Calculated properties

At the r²SCAN level, HgFe13Pr6 (I4/mcm) (remark: 4f levels left out) shows a theoretical band gap including spin-orbit coupling of 0.00 eV.
At the r2SCAN+rVV10 shifted to the HSE06 gap level, C18H13BrN2O (P-1) shows a RI at 589 nm (vibration direction 53° from b) of 1.71, a principal refractive index at 589 nm (axis inclined 33° to c) of 1.99 and a RI at 589 nm (vibration direction 36° from a) of 2.10.
Experimentally, CuKC2 (P42/mmc) has a volume of 22.92 Å³/atom (diffraction). According to r²SCAN, CuKC2 (P4_2/mmc) has a V/N of 22.5 Å³/atom.
At the r²SCAN level, SnRh2La5 (I4/mcm) shows a net magnetization of 0.11 μ_B/atom.
At the r²SCAN level, Zr2PS (R3m) shows a dNN(Zr–P) of 2.56 Å and a dNN(Zr–S) of 2.70 Å.
According to r2SCAN+rVV10, C4H10TeS2Br4 (P1) has an effective mass of electrons of 3.40 m_e.
At the r2SCAN+rVV10 level, Hg2Rb2CsBr7 (I4/mmm) shows an E_f of -1.29 eV/atom.
According to r²SCAN, La2GaGe3 (Fmmm) has a La 5d electron count per atom (filled states) of 2.1, an occupied La 5d band centre relative to EF of -2.36 eV, a La 4f electron count per atom (filled states) of 0.2, an occupied La 4f band centre relative to EF of -1.53 eV, a Ga 4s electron count per atom (filled states) of 1.0 and an occupied Ga 4s band centre relative to EF of -7.19 eV.
According to r2SCAN+rVV10, NpUBa2S6 (P2_1/c) has a Ba 5p electron count per atom (filled states) of 6.0, a Ba 5p-band center vs. VBM (occupied states) of -13.17 eV, a U 6d electron count per atom (filled states) of 2.7, a U 5f electron count per atom (filled states) of 2.8, a U 5f-band center vs. VBM (occupied states) of -1.67 eV and a Np 6d electron count per atom (filled states) of 2.1.
At the r²SCAN level, recoil-free γ-ray resonance absorption by iridium-193 in Zn3Ir2Mg (Cmmm) shows a δ(Ir) relative to metallic Ir of -0.84 mm/s.
At the r²SCAN level, Zn7Cu2Sc3 (R-3m) shows a hyperbolic bandwidth of 0.00 eV and a mean imaginary part of the interband dielectric function from 800 to 2500 nm of 35.
According to r²SCAN, Pb2Ba3TeO9 (P-1) has a Te 5s electron count per atom (filled states) of 0.7, a Te 5s-band center vs. VBM (occupied states) of -9.91 eV, a Te 5p electron count per atom (filled states) of 1.3, a Te 5p-band center vs. VBM (occupied states) of -5.73 eV, an O 2p electron count per atom (filled states) of 5.1 and an O 2p-band center vs. VBM (occupied states) of -2.70 eV.
At the r²SCAN level, IrRh2Fe2Y2B4 (Fmmm) shows a DOS(EF) of 0.38 per eV per atom.
According to GW (G0W0 from r2SCAN), PtY2BaO5 (P4/mbm) has a theoretical band-gap energy of 4.33 eV.
At the r2SCAN shifted to the HSE06 gap level, Ru2LiNa3O6 (C2/m) shows a principal refractive index at 589 nm (axis inclined 18° to c) of 2.16, a RI at 589 nm (vibration direction 29° from a) of 2.96 and a RI at 589 nm (vibration direction 31° from b) of 4.51.
According to r²SCAN, K2InPu3O12 (C2) has an energy above the ground-state hull of 120 meV per atom, an energy of cohesion of 5.01 eV/atom, a density ρ of 5.67 g cm⁻³ and a formation energy E_f calculated with spin–orbit coupling (SOC) of -2.438 eV/atom.
According to r2SCAN+rVV10, AlAgCl5 (C2/c) has an energy above the ground-state hull of 32 meV per atom, an energy of cohesion of 3.20 eV/atom and a density ρ of 2.79 g cm⁻³.
At the r²SCAN level, AlZn4Rh5 (P4/mmm) shows a partial DOS of Rh 4d states at EF per eV and Rh atom of 0.56, a partial DOS of Zn 3d states at EF per eV and Zn atom of 0.020 and a partial DOS of Al 3p states at EF per eV and Al atom of 0.15.
At the r2SCAN+rVV10 level, C14H11DyN2O11 (P-1) shows an electron effective mass at 22° from the normal to the ab plane of 3.2 m_e, an electron effective mass me* at 25° to [111] of 7.4 m_e and an electron effective mass m* along a direction tilted 17° from the reciprocal axis a* of 12 m_e.
According to HSE, Na2FeF6 (I4/mmm) has a largest absolute integrated magnetization in any Fe atomic sphere of 3.23 μ_B.
According to r2SCAN+rVV10, In2SiTe6 (C2/c) has a K0 of 16 GPa.
According to r²SCAN, Mn2ThGe2 (I4/mmm) has an optical dielectric constant (real part, 633 nm) of 7.9 and an imaginary part of the dielectric function at 633 nm of 22.
At the r2SCAN+U level, MnAgF5 (P-1) shows an Ag 4d electron count per atom (filled states) of 9.5, an occupied Ag 4d band centre relative to EF of -1.89 eV, a Mn 3d electron count per atom (filled states) of 4.7, an occupied Mn 3d band centre relative to EF of -4.52 eV, a F 2p electron count per atom (filled states) of 5.6 and an occupied F 2p band centre relative to EF of -4.10 eV.
At the r2SCAN+U+rVV10 level, Cu2Bi4LaSr3O12 (P1) shows a partial DOS of O 2p states at EF per eV and O atom of 0.039.